Mn<sub>7</sub>Co<sub>9</sub>B<sub>4</sub> (Cmmm, orthorhombic) | r2SCAN meta-GGA | compression modulus 159 GPa
Sr<sub>2</sub>CoPd<sub>6</sub>(311) slab (Fm-3m, cubic) | r2SCAN meta-GGA | surface energy per unit area 1.29 J m-2
PtWSe<sub>4</sub> (P312, trigonal) | r2SCAN+rVV10 | formation enthalpy -0.52 eV per atom
TcAs<sub>4</sub>(-122) slab (P-1, triclinic) | r2SCAN meta-GGA (remark: perhaps lowered by a distortion) | surface energy per unit area 0.78 J m-2
Ba2Sb (I4/mmm) | r2SCAN+rVV10 | shear modulus μ 17 GPa | Young's modulus of elasticity 41 GPa
Lu<sub>2</sub>BeO<sub>4</sub> (I4/mmm, tetragonal) | r2SCAN meta-GGA | mass density 10.19 g/cm^3 | formation energy ΔE<sub>cp</sub> relative to the most competing phases 209 meV/atom | crystal binding energy relative to isolated atoms 6.80 eV per atom
Na2OsF7 (P21/c) | r2SCAN meta-GGA | formation enthalpy -2.38 eV per atom
BiPO<sub>4</sub> (bismuth(III) phosphate) (I4<sub>1</sub>/a, tetragonal), (101)-oriented surface | r2SCAN meta-GGA | surface energy per unit area 0.58 J m-2
In<sub>2</sub>Zr<sub>3</sub>TiS<sub>8</sub>(0001) slab (R-3m, rhombohedral) | r2SCAN meta-GGA | E<sub>vac</sub> − E<sub>F</sub> 3.99 eV
InTiO3 (P-1) | r2SCAN+U (remark: the magnetic order is undecided) | maximum local magnetic moment 0.68 μ_B | μ_0M_s 0.00 T
V3Te2Se (R-3m) | r2SCAN+rVV10 | maximum local magnetic moment 2.55 μ_B | μ_0M_s 0.00 T | FM stabilisation energy against the most favourable competing order -158 meV per magnetic atom
CdZnSe<sub>2</sub> (P-4m2, tetragonal), light: lamp, lifetime: 1, gap: HSE06, bands: semilocal, shift: 0.07 | HSE06, with r2SCAN's spin-orbit correction and a shift set by hand (remark: with an input set by hand) | calculated band gap E<sub>g</sub> in the photovoltaic cell 1.75 eV [observed: CdZnSe2 (alloy, F-43m): band gap 2.1 eV (experimental value quoted from Adachi's 2009 compilation)]
MoAgSi<sub>2</sub> (P4/nmm, tetragonal) | r2SCAN meta-GGA | formation enthalpy -0.11 eV per atom
YPtSn(210) slab (Pnma, orthorhombic) | r2SCAN meta-GGA | surface energy per unit area 1.17 J m-2
BeAlBO₄ (Pnma) | r2SCAN meta-GGA | mass density 3.62 g/cm^3 | formation energy ΔE<sub>cp</sub> relative to the most competing phases 92 meV/atom | crystal binding energy relative to isolated atoms 6.42 eV per atom
Ga<sub>2</sub>Ge<sub>3</sub>Bi<sub>5</sub> (I4/mmm, tetragonal) | r2SCAN+rVV10 | volume 25.9 Å3/atom